Simulation summary

LuHf₂CN [P3m1]; r2SCAN; net spin moment: 0.08 Bohr magnetons per atom
BaV(BO₃)₂ [R3̄]; r²SCAN+U; volume: 11.8 A^3/atom
TiCrB₄ (titanium chromium boride) [Pbam]; r2SCAN; net spin moment: 0.00 Bohr magnetons per atom
NiGeSe [P2₁3]; r2SCAN; calculated density: 7.15 g/cc; atomization energy per atom: 3.98 eV/atom; density of states at the Fermi energy: 0.12 per eV per atom
FrAgAt₂ [I4̄m2]; r²SCAN+rVV10; calculated density: 7.02 g/cc; decomposition energy ΔE_d (compound minus competing phases): 25 meV per atom
orthorhombic CaZrO3 [Pnma]; PBE; theoretical electronic band gap: 4.00 eV
stannous tungstate [Cmcm]; r²SCAN+U; net spin moment: 0.00 Bohr magnetons per atom
intermetallic Ti₃Be₅ [P4/mmm]; r2SCAN; net spin moment: 0.08 Bohr magnetons per atom
spodumene (LiAlSi₂O₆); r2SCAN; net spin moment: 0.00 Bohr magnetons per atom
thallous chloride [P6₃/mmc]; r2SCAN; volume: 33.2 A^3/atom; vs experimental value: TlCl (Pm-3m): volume = 29.68 Å³/atom (diffraction)
intermetallic YPtGa [Pnma]; PBE; shear modulus: 31.5 GPa; E: 86 GPa
CsBiTeO6 [P312]; HSE06; theoretical minimum direct band gap: 3.15 eV
Sb2O3 [I41cd]; HSE06; theoretical minimum direct band gap: 3.82 eV; theoretical E_gap with SO coupling: 3.79 eV; vs experimental value: Sb2O3 (Fd-3m): optical gap = 4.0 eV (roughly, for indirect transitions, at an unstated temperature, by optical measurements); Sb2O3 (Pccn): band gap = 3.32 eV (powder, UV-Vis diffuse reflectance)
cadmium indium sulfide [Fd3̄m]; r²SCAN+rVV10; shear modulus: 24 GPa; E: 65.2 GPa
TiOsP [Pnma]; r²SCAN+rVV10; enthalpy of formation: -0.94 eV/atom
Mg5Ga2 [Ibam]; PBE; calculated density: 2.99 g/cc; decomposition energy ΔE_d (compound minus competing phases): -8 meV per atom; atomization energy per atom: 1.95 eV/atom; density of states at the Fermi energy: 0.37 per eV per atom